Q: What does PET-MAD-S 1.6 (machine-learned potential) give for BeHg2Zn2Te5 (R3m, rhombohedral) (remark: without LO-TO splitting)?
A: The highest zone-center phonon frequency is 465 cm⁻¹.

Task: estimate the PBEsol result for Ta2Nb (I4/mmm, tetragonal).
Answer: density of states within about 0.2 eV of the Fermi level 1.386 states/eV per atom, mean Fermi velocity 4.894 10⁵ m/s, shear modulus (Hill average) 62.46 GPa, Young's modulus (Hill average) 169.8 GPa, elastic constant C11 288.2 GPa and elastic constant C12 151.3 GPa

Q: What does r2SCAN+rVV10 give for InAl3P2Bi2 (Cmm2, orthorhombic)?
A: The calculated band gap is 0.26 eV.

Task: estimate the MACE-MPA-0+D3(BJ) (machine-learned potential) result for LuSbBr6 (C2).
Answer: bulk modulus 10 GPa

Task: estimate the HSE06 result for BeZn3S2Se2 (Amm2, orthorhombic).
Answer: calculated band gap 3.19 eV

Task: estimate the HSE06 result for LaNiGa (C2/m, monoclinic).
Answer: calculated band gap 0.00 eV

Task: estimate the HSE12s result for Si2Ge3C (Cm, monoclinic).
Answer: calculated band gap 0.00 eV

Task: estimate the r²SCAN result for HfTeH2 (I4mm, tetragonal).
Answer: formation energy -0.61 eV per atom

Q: What does optB88-vdW give for chalcopyrite cadmium germanium diphosphide (-1% uniaxial deformation along [001])?
A: The volume is 23.4 Å³ per atom.
As measured, unstrained CdGeP2 (I-42d) has a volume of 22.15 Å³/atom (diffraction).

Q: What does r²SCAN give for RuNiAgAl2 (I4mm, tetragonal) (+2.25% biaxial strain parallel to (001))?
A: The resistivity from phonons at 300 K (in the basal plane) is 10.86 μΩ cm, the resistivity from phonons at 300 K (along c) is 15.22 μΩ cm, the electron-phonon coupling constant λ is 0.233 and the electrons' mean free path at 300 K is 11.67 nm.

Task: estimate the BEEF-vdW result for CaBe2P2 (P-3m1, trigonal).
Answer: formation energy -0.74 eV per atom

Q: What does r²SCAN give for K2Mg2Si2O7 (P-31m) (remark: without LO-TO splitting)?
A: The highest zone-center phonon frequency is 937 cm⁻¹.

Task: estimate the PBEsol result for L12 TiNi3 (Pm-3m).
Answer: bulk modulus 216 GPa

Task: estimate the r²SCAN result for NbRh4Al5 (P4/mmm, tetragonal) (lattice fixed to that of NbNi4Al5).
Answer: resistivity from phonons at 300 K (in the basal plane) 7.937 μΩ cm, resistivity from phonons at 300 K (along c) 10.23 μΩ cm, electron-phonon coupling constant λ 0.174 and electrons' mean free path at 300 K 25.76 nm

Q: What does SOGGA give for Rb2CaMgAs2 (P-4m2)?
A: The formation energy is -0.70 eV per atom.

Q: What does r²SCAN give for Ag4S3O3 (P1)?
A: The calculated band gap is 0.28 eV.

Task: estimate the LDA result for SiGe4C (P3m1).
Answer: lowest optical phonon at the zone centre (negative if imaginary) 67.95 cm⁻¹

Task: estimate the SevenNet-0 (machine-learned potential) result for CuAu2PdIn (P3m1, trigonal).
Answer: volume 18.6 Å³ per atom

Task: estimate the MACE-MPA-0 (machine-learned potential) result for TaWAl (Fmm2).
Answer: bulk modulus 191 GPa

Task: estimate the vdW-DF2 result for CIN (R3m, rhombohedral) (under an applied pressure of 4 GPa) (remark: without LO-TO splitting).
Answer: highest zone-center phonon frequency 2178 cm⁻¹
Experimentally, CIN (R3m) at ambient pressure has a highest zone-centre phonon of 2172 cm⁻¹ (78 K, Raman).

Q: What does r2SCAN+rVV10 give for molybdenum monophosphide (MoP) (Cmcm, orthorhombic) (lattice fixed to that of CrP)?
A: The density of states within about 0.2 eV of the Fermi level is 0.433 states/eV per atom and the mean Fermi velocity is 6.307 10⁵ m/s.

Q: What does r²SCAN give for In6N2AsPSb2 (Cm, monoclinic)?
A: The formation energy is 0.04 eV per atom.

Q: What does HSE06 give for MgY2HfO6 (R-3, rhombohedral)?
A: The calculated smallest direct gap is 6.254 eV and the hole mass (harmonic mean over directions) is 1.361 m_e.

Q: What does HSE06 give for Ru2GeGa (P4/mmm, tetragonal)?
A: The density of states within about 0.2 eV of the Fermi level is 0.178 states/eV per atom and the mean Fermi velocity is 10.04 10⁵ m/s.